DFT results

We ran PBE on C6 Si5 Sn1 in Cm (ε_biax = -3.6% in the (001) plane, all other strains zero) and found that its computed band gap is 1.84 eV.

When CrVPt2Cd2 in Cm is calculated with r²SCAN, the net moment is 0.00 μB/atom.

We ran PBEsol on C3 Ge3 Hf1 Si5 in P3m1 and found that its density is 5.456 g/cm³, its mean distance to the nearest neighbour is 2.175 Å, its lattice constant a is 3.049 Å, its lattice constant c is 21.65 Å and its mean distance from the Hf site to its 10 nearest neighbours is 2.945 Å.

When Li1 Na1 Te2 in P63/mmc (at 1.5 GPa) is calculated with optB88-vdW, the volume is 28.0 Å³/atom.

We ran PBEsol on CrFeB8 in P2/m (-1.5% uniaxial strain along [100]) (remark: doubtful) and found that its density of states within about 0.2 eV of the Fermi level is 0.172 states/eV per atom.

We ran HSE06 on Be1 Ge1 P2 in P3m1 (in the unit cell of BeGeAs2) and found that its computed smallest direct gap is 0.556 eV.

When Ca1 F4 Mg1 in Cmc21 is calculated with PBEsol, the computed band gap is 6.51 eV.

When Dy3 Fe1 Ga1 S7 in P63 is calculated with PBE, the volume is 20.1 Å³/atom. When it is measured, the volume is 20.30 Å³/atom (293 K, diffraction).

When Sb1 Zn3 in Pm-3m (in the unit cell of TiZn3) is calculated with PET-OMAD-S (machine-learned potential), the bulk modulus is 195 GPa.

We ran HSE06@PBE on PbGePAs in R3m and found that its computed band gap is 0.78 eV.

When Co12 Nb3 W1 in P4/mmm is calculated with revPBE (remark: doubtful: it includes the strain energy of another functional's geometry), the energy of formation is -0.13 eV/atom.

We ran PET-OMAD-S (machine-learned potential) on TiVMnFe in P4mm (at 5 GPa) and found that its volume is 11.7 Å³/atom.

We ran PBE+D3(BJ) on In4Se3S in P3m1 and found that its hole mass (harmonic mean over directions) is 0.137 m_e.

When delta2-MoN is calculated with PBE, the density of states within about 0.2 eV of the Fermi level is 0.478 states/eV per atom and the mean Fermi velocity is 6.828 10⁵ m/s.

When Al2 Cu1 Rh1 in P4/mmm ((001) in-plane biaxial strain of +1%) is calculated with PET-OMAD-S (machine-learned potential), the energy relative to the unstrained cell is 0.948 meV/atom and the mean in-plane stress, positive in tension is 1.150 GPa.

We ran PBEsol on rock-salt MgO ((111) in-plane biaxial strain of +4.5%) and found that its computed smallest direct gap is 3.673 eV. As measured, unstrained MgO (rock salt, Fm-3m) has a band gap of 7.83 eV.